{"compound": "MgGe2O3", "space_group": "#62", "method": "strained cells' stresses (r2SCAN)", "input longitudinal modulus for the AMSET calculation [GPa]": 101}
{"compound": "epsilon-cobalt monosilicide", "method": "r²SCAN", "magnetization M [Bohr magnetons per atom]": 0.00}
{"compound": "In5Se8", "space_group": "P-42m", "method": "r²SCAN", "remark": "the magnetic order is undecided", "maximum magnetic moment on an individual atom [μB]": 0.16, "J_s [T]": 0.03, "absolute spin polarisation at the Fermi level [%]": 78, "energy advantage of parallel spin alignment over the best alternative arrangement [meV per magnetic atom]": 0.0}
{"compound": "Ta4SeS", "space_group": "#99", "method": "vdW-DF-cx", "magnetization M [Bohr magnetons per atom]": 0.00}
{"compound": "rock-salt yttrium monobismuthide", "method": "Eliashberg theory (on r2SCAN's linear response, with PBEsol's spin-orbit correction)", "Sommerfeld constant from r2SCAN with any spin-orbit coupling correction included [mJ/(mol K²)]": 0.72, "anisotropic Eliashberg Tc with the r2SCAN functional (incl. SOC correction, if any) [K]": 0.0, "dimensionless e-ph coupling constant": 0.11, "isotropic Eliashberg T_c (r2SCAN, SOC-corrected where applicable) [K]": 0.0, "λ_ep⟨(ħω)²⟩ in r²SCAN, including any correction for spin–orbit coupling [meV²]": 23, "ω_log (r2SCAN, with any SOC correction) [meV]": 12.1}
{"compound": "Y2SnSe", "space_group": "I41/amd", "method": "Boltzmann equation in the hybrid HSE06", "remark": "without scattering by electrons; metallic, and in good metals electrons carry most of the heat; the lattice part leaves out scattering by electrons, so may be too high", "κ_L,max/κ_L,min at 300 K (HSE06, BTE)": 1.75, "HSE06-BTE phonon thermal conductivity at 300 K, minimised over all directions [W/(m K)]": 7.42, "κ_l,avg (HSE06, T = 300 K) [W/(m K)]": 11.1}
{"compound": "palmierite-type Ba3Nb2O8", "method": "r2SCAN0", "formation energy from the elements [eV per atom]": -3.19}
{"compound": "Sm3MnGaS7", "space_group": "#173", "method": "r²SCAN", "theoretical density [g/cm3]": 5.11, "decomposition energy ΔE_d (compound minus competing phases) [meV atom⁻¹]": -5}
{"compound": "Ba2CuUO6", "space_group": "#87", "method": "HSE", "HSE06 maximum zone-center phonon frequency without the non-analytical term correction [cm⁻¹]": 774, "integrated molar absorption coefficient of the strongest IR line at the HSE06 level [km/mol per formula unit]": 3762, "total IR intensity per unit volume (HSE06) [km/mol per Å³]": 56.65, "fraction of the total IR intensity in the strongest line (HSE06) [%]": 45, "strongest IR-active phonon frequency from the HSE06 hybrid functional [cm⁻¹]": 551}
{"compound": "2H-silver gallate(21-30)", "method": "r²SCAN", "surface energy γ [J/m^2]": 1.04}
{"compound": "SrMn2As2", "space_group": "#139", "method": "r²SCAN", "maximum magnetic moment on an individual atom [μB]": 3.88, "J_s [T]": 0.00, "energy advantage of parallel spin alignment over the best alternative arrangement [meV per magnetic atom]": -445, "experimental value": "SrMn2As2 (trigonal CaAl2Si2-type, P-3m1): ordered moment = 3.6 μB (for Mn, neutron diffraction)"}
{"compound": "Mg2GaPN4", "space_group": "#31", "system": "temperature: 300", "method": "Boltzmann equation in PET-MAD, on a structure that the potential relaxed and DFT didn't", "coherence (tunnelling) conductivity normalised to total κ_L at 300 K (BTE, MLIP force constants) [%]": 0.57, "four-phonon scattering fraction for heat-carrying phonons at 300 K (BTE, MLIP) [%]": 1.8, "MLIP-BTE mean free path Λ_50 at 50% thermal conductivity accumulation at 300 K [nm]": 172.2, "a-axis lattice thermal conductivity at 300 K (BTE, machine-learned potential) [W/(m K)]": 41.65, "lattice thermal conductivity κ_b at 300 K from BTE calculations with an ML potential [W/(m K)]": 32.17, "c-axis phonon thermal conductivity κ_ph at T = 300 K (Boltzmann transport equation, MLFF) [W/(m K)]": 46.14}